{"compound": "CuSCN", "space_group": "Pbca", "method": "revPBE", "lattice constant a [Å]": 6.862, "b [Å]": 11.098, "c lattice constant [Å]": 7.394, "experiment": "a = 6.662, b = 10.994, c = 7.224 Å (diffraction, on the paper's own axes)"}